We ran r2SCAN on YAl3N4 (yttrium aluminum nitride) [Cm] and found that its gap slope with pressure is 23.9 meV/GPa, its computed gap slope with log volume is -4.02 eV, its computed least direct gap slope with log volume is -6.01 eV and its hydrostatic bulk modulus is 168 GPa.
When Ca4MgS5 [Immm] is calculated with r2SCAN, the gap slope with pressure is -36.2 meV/GPa, the computed gap slope with log volume is 2.32 eV, the computed least direct gap slope with log volume is 1.91 eV and the hydrostatic bulk modulus is 64.0 GPa.
When Sm2O3 (C2/m) is measured, the bulk modulus is 153 GPa (powder, pressure-volume equation of state). We ran r2SCAN on A-type samarium oxide (remark: 4f levels left out) and found that its gap slope with pressure is 12.5 meV/GPa, its computed gap slope with log volume is -1.73 eV, its computed least direct gap slope with log volume is -0.15 eV and its hydrostatic bulk modulus is 138 GPa.
We ran r2SCAN on LaSiO3F [P-62c] and found that its gap slope with pressure is 69.5 meV/GPa, its computed gap slope with log volume is -7.90 eV, its computed least direct gap slope with log volume is -7.82 eV and its hydrostatic bulk modulus is 114 GPa.
When Bi2(SeO3)2(SeO4) [C2/c] is calculated with r2SCAN, the gap slope with pressure is -0.1 meV/GPa, the computed gap slope with log volume is 0.00 eV, the computed least direct gap slope with log volume is -0.30 eV and the hydrostatic bulk modulus is 33.6 GPa.
When Lu3Y13O24 [C2] is calculated with r2SCAN, the gap slope with pressure is 20.4 meV/GPa, the computed gap slope with log volume is -3.10 eV, the computed least direct gap slope with log volume is -3.20 eV and the hydrostatic bulk modulus is 152 GPa.
When Nd2Pt2O7 (neodymium platinum oxide) [Fd-3m] is calculated with r2SCAN (remark: 4f levels left out), the gap slope with pressure is 12.2 meV/GPa, the computed gap slope with log volume is -2.46 eV, the computed least direct gap slope with log volume is -3.33 eV and the hydrostatic bulk modulus is 202 GPa.
When rhombohedral tricalcium silicate is calculated with r2SCAN, the gap slope with pressure is 11.4 meV/GPa, the computed gap slope with log volume is -1.23 eV, the computed least direct gap slope with log volume is -1.23 eV and the hydrostatic bulk modulus is 108 GPa.
We ran r2SCAN+rVV10 on C7H11Cl4N2Sb [C2/c] and found that its gap slope with pressure is -110 meV/GPa, its computed gap slope with log volume is 1.55 eV, its computed least direct gap slope with log volume is 1.52 eV and its hydrostatic bulk modulus is 14.0 GPa.
When SrLa5F17 (strontium lanthanum fluoride) [Cm] is calculated with r2SCAN, the gap slope with pressure is 30.3 meV/GPa, the computed gap slope with log volume is -2.81 eV, the computed least direct gap slope with log volume is -2.49 eV and the hydrostatic bulk modulus is 92.8 GPa.
We ran r2SCAN on YAgOTe [P4/nmm] and found that its gap slope with pressure is 62.2 meV/GPa, its computed gap slope with log volume is -4.73 eV, its computed least direct gap slope with log volume is -4.30 eV and its hydrostatic bulk modulus is 76.0 GPa.
We ran r2SCAN+rVV10 on C16H23NO8 [P1] and found that its gap slope with pressure is -81.6 meV/GPa, its computed gap slope with log volume is 0.94 eV, its computed least direct gap slope with log volume is 0.97 eV and its hydrostatic bulk modulus is 11.5 GPa.